DFT results

LiCoP2O7 (P2_1) was studied in r2SCAN+U, where its V/N equals 11.6 Å³ per atom. NH4PBr4 (P2_1) was studied in r2SCAN+D4, where its V/N equals 22.4 Å³ per atom. LiCoO2 (Pmmn) was studied in r2SCAN, where its density equals 5.09 g/cm^3, its formation energy ΔEcp relative to the most competing phases equals 85 meV/atom and its atomisation energy per atom equals 4.66 eV atom⁻¹. When LiCoO2 (R-3m) is measured, the density is 5010 kg/m³ (298 K). Within r2SCAN, LaRhAs (I4_1md) is found to have a V/N of 22.0 Å³ per atom. Experiment gives it a volume of 21.84 Å³/atom (diffraction). LiPt2Zn (P4/mmm) was studied in r2SCAN, where its G equals 62 GPa and its E-modulus equals 163 GPa. Mn9O10 (P2) was studied in r2SCAN+U, where its V/N equals 13.5 Å³ per atom. BaCd2P2 (P-3m1) was studied in r2SCAN, where its B0 equals 56 GPa. Within r2SCAN, Tm2CO (R-3m) (remark: 4f levels left out) is found to have a calculated energy band gap of 0.00 eV. Within HSE06, RbPaS3 (Cmcm) is found to have a calculated direct band gap of 2.56 eV. Within r2SCAN, ZnSO4·H2O (C2/c) is found to have a density of 3.36 g/cm^3, a formation energy ΔEcp relative to the most competing phases of -26 meV/atom and an atomisation energy per atom of 4.02 eV atom⁻¹. Measurements on ZnSO4·H2O (C2/c) find a density of 3.28 g/cm³ (288 K). K2Cd3Cl8 (R-3m) was studied in r2SCAN+rVV10, where its enthalpy of formation equals -1.70 eV atom⁻¹. Within r2SCAN+U, PbFeF5 (C2/c) is found to have an enthalpy of formation of -2.59 eV atom⁻¹. 1T-ZrSe2 (P-3m1) was studied in HSE06, where its calculated direct band gap equals 1.80 eV. When it is measured, the smallest direct gap is 1.61 eV. Na2CrOsO6 (R-3) was studied in r2SCAN, where its maximum magnetic moment on an individual atom equals 2.02 μB, its net magnetization equals 0.22 T, its spin polarization ratio at the Fermi energy (absolute value) equals 74 % and its lowest energy among non-FM spin configurations, referenced to FM equals 37 meV per magnetic atom. Within PBE, KBBr4 (Pmn2_1) is found to have a density of 2.89 g/cm^3, a formation energy ΔEcp relative to the most competing phases of -8 meV/atom and an atomisation energy per atom of 3.05 eV atom⁻¹. Within PBE, LiPt2Al4 (P4/mmm) is found to have a density of 7.68 g/cm^3, a formation energy ΔEcp relative to the most competing phases of -14 meV/atom, an atomisation energy per atom of 4.64 eV atom⁻¹ and a Fermi-level density of states of 0.32 per eV per atom. FeCr2S4 (Fd-3m) was studied in PBEsol, where its maximum magnetic moment on an individual atom equals 2.67 μB, its net magnetization equals 0.21 T, its spin polarization ratio at the Fermi energy (absolute value) equals 89 % and its lowest energy among non-FM spin configurations, referenced to FM equals -175 meV per magnetic atom. Experimentally, it has an ordered moment of 3.69 μB (for Fe, 4 K, neutron powder diffraction) and a saturation moment per atom of 0.214 μB (spinel). Within r2SCAN+U, MnRuO3 (R-3) is found to have a V/N of 10.9 Å³ per atom. Within optB86b-vdW, AgNO2 (Imm2) is found to have a V/N of 13.5 Å³ per atom. When it is measured, the volume is 14.10 Å³/atom (diffraction). Within r2SCAN, KCuF3 (P4/mbm) is found to have a maximum magnetic moment on an individual atom of 0.73 μB, a net magnetization of 0.00 T and a lowest energy among non-FM spin configurations, referenced to FM of -52 meV per magnetic atom. In the lab, it shows an ordered moment of 0.46 μB (tetragonal polytype, P4/mbm, for Cu). Tl2CoO3 (P2_1) was studied in r2SCAN+U, where its V/N equals 16.6 Å³ per atom. cubic Laves phase GdMg2 was studied in PBE, where its magnetic moment per atom equals 0.00 Bohr magnetons per atom. Within r2SCAN, Lu2ZrSbO4 (P4/mmm) is found to have an enthalpy of formation of -3.17 eV atom⁻¹. Na(O2)2 (C2/m) was studied in HSE06, where its calculated direct band gap equals 1.49 eV and its density equals 2.07 g/cm^3.